Simulation summary

When a neutral Si vacancy (site 5 of 5) in Ge1 Si5 in P-1, No. 2 (24-site supercell, μ_Si at the Si-rich limit) is calculated with DFT (PBE) (remark: doubtful: the cell, or its vacuum, may be too small for this result), the E_f is 2.84 eV. When a C-on-N substitution (site 2 of 3) in Al5 Ga1 N6 in P31m, No. 157 (x_C = 5.56%) is calculated with AM05, the net spin magnetic moment per cell is 1 μB and the highest spin moment of any atom is 0.498 μB. When Ba1 Sn5 in P6/mmm, No. 191 is calculated with DFT (PBEsol), the average DOS within approximately ±0.4 eV of the Fermi level is 0.488 states/eV per atom. We ran MACE-MPA-0 (machine-learned potential) on a neutral N vacancy (site 1 of 4) in HfZr2TiN4 in Pmm2 (32-atom cell, from the pure elements) and found that its E_f is 2.96 eV. We ran RPBE on a C-on-N substitution (site 2 of 4) in alpha-silicon nitride (1 of 16 replaced) (remark: doubtful: it includes the strain energy of another functional's geometry) and found that its substitutional energy is 2.80 eV. We ran DFT (r2SCAN) on Li7 Sn2 in Cmmm, No. 65 and found that its average DOS within approximately ±0.4 eV of the Fermi level is 0.143 states/eV per atom. We ran DFT (PBEsol) on the (11-20) surface of HgSbTe2 in P-6m2 (10.3 Å film) (remark: doubtful: it includes the strain energy of another functional's geometry) and found that its surface energy per unit area is 0.00 J/m². When the Mg1 S4 Se1 Zn4(11-20) surface in R3m, No. 160 (7.8 Å thick) is calculated with DFT (PBE), the nearest-neighbor distance averaged over all atoms is 2.327 Å, the geometric slab thickness excluding atomic radii is 6.843 Å and the minimum distance between any two atoms is 2.269 Å. When a neutral Cd vacancy (site 4 of 4) in Cd4Hg2S3Se3 in P1 (24-atom cell, from the pure elements) is calculated with MACE-MPA-0+D3(BJ) (machine-learned potential), the E_f is 2.66 eV. We ran DFT (PBE) on As1 P1 Ru2 in Pmn2₁, No. 31 and found that its average DOS within approximately ±0.2 eV of the Fermi level is 0.587 states/eV per atom. We ran DFT (PBE) on the (010) surface of La4S5O in Cm (4.3 Å film) and found that its E_vac − E_CBM is 2.76 eV. We ran DFT-LDA on a Cl-on-C substitution in Al1 C1 Cr1 Nb1 in P6₃mc, No. 186 (1 of 8 replaced) and found that its substitutional energy is 2.16 eV. We ran DFT-LDA on the Al2 As3 Ga1(11-20) surface in P3m1, No. 156 (6.0 Å thick) and found that its ionization potential is 5.48 eV. We ran DFT (r2SCAN) on a P-on-S substitution (site 4 of 4) in Hf1 S4 Ti1 in Pc, No. 7 (1 of 16 replaced) and found that its net spin magnetic moment per cell is 1 μB and its highest spin moment of any atom is 0.258 μB. When α-quartz silica is calculated with DFT-LDA, the volume is 12.3 Å3/atom. When SiO2 (P3221) is measured, the volume is 12.55 Å³/atom (diffraction). When a 2D form of Bi1 Cl1 In1 P1 in R3m, No. 160 (layer number N = 1) is calculated with SevenNet-l3i5+D3(BJ) (machine-learned potential), the cleavage energy Ecl is 0.58 J/m². We ran PBE+D3 on the C1 Ge1 Si2(11-20) surface in R3m, No. 160 (5.3 Å thick) (remark: doubtful: it includes the strain energy of another functional's geometry) and found that its surface energy per unit area is 1.35 J/m². We ran DFT (PBE) on the magnesium telluride(10-10) surface in P6₄22, No. 181 (10.3 Å thick) and found that its surface energy per unit area is 0.33 J/m². When the Co1 Nb1 Pb1(110) surface in F-43m, No. 216 (8.5 Å thick) is calculated with DFT (PBEsol), the E_vac − EF is 4.27 eV. When O4 Se2 Ti3 in C2, No. 5 is calculated with HSEsol, the theoretical largest gap near EF is 2.303 eV and the theoretical highest occupied to lowest unoccupied eigenvalue gap is 2.303 eV. When La1 Ni1 Pt4 in Cmmm, No. 65 is calculated with DFT (PBEsol), the volume is 17.5 Å3/atom. When BaSrBi in Imm2 is calculated with DFT (PBEsol) (remark: without LO-TO splitting), the highest optical phonon frequency at Γ is 110 cm^-1. When indium antimonide-I is calculated with DFT (r2SCAN), the volume is 35.2 Å3/atom. Experiment gives it a volume of 33.85 Å³/atom (diffraction). We ran DFT (PBEsol) on the (001) surface of TaNb2C3 in Immm (9.5 Å film) (remark: doubtful: it includes the strain energy of another functional's geometry) and found that its surface energy per unit area is 3.35 J/m². When the Co2 Fe1 Pt1(110) surface in Pmmm, No. 47 (8.4 Å thick) is calculated with DFT (PBEsol), the average DOS within approximately ±0.2 eV of the Fermi level is 0.966 states/eV per atom, the spin polarization near the Fermi level is -59.60 % and the highest spin moment of any atom is 2.813 μB. We ran DFT (PBEsol) on P substituting for N in ZrN in P63/mmc (25% P) and found that its average DOS within approximately ±0.4 eV of the Fermi level is 0.238 states/eV per atom. When Al3 Ga1 N3 P1 in P6₃mc, No. 186 is calculated with DFT (PBEsol) (remark: doubtful: it includes the strain energy of another functional's geometry), the formation energy referenced to the P63mc phases of Al₃GaN₄ and Al₃GaP₄ is 172.1 meV per atom. When the In1 N4 Sc1 Y2(010) surface in C2/m, No. 12 (6.7 Å thick) is calculated with SevenNet-l3i5 (machine-learned potential), the surface energy per unit area is 1.76 J/m². We ran PBE+D3(BJ) on Re substituting for Mo in MoSSe in P-3m1 (under -3% of biaxial strain in the (0001) plane (on the ordered crystal's own axes), 1 in 8) and found that its cell length a is 3.115 Å, its cell parameter along the c axis is 12.52 Å, its doped-site bond distance d_avg, averaged over the 6 nearest neighbours is 2.449 Å and its relative change in volume per atom is -0.364 %. We ran DFT (PBEsol) on a 2D form of α-platinum dioxide in P-3m1, No. 164 (2L) and found that its ionization potential is 6.92 eV. When the tellurium-I(10-11) surface (9.5 Å thick) is calculated with DFT (PBE), the ionization potential is 4.48 eV. As measured, Te (P3121) has an ionisation energy of 4.9 eV (photoemission threshold). We ran DFT (PBEsol) on Ge2 Si2 Ti1 Zr1 in F222, No. 22 and found that its average DOS within approximately ±0.2 eV of the Fermi level is 0.351 states/eV per atom.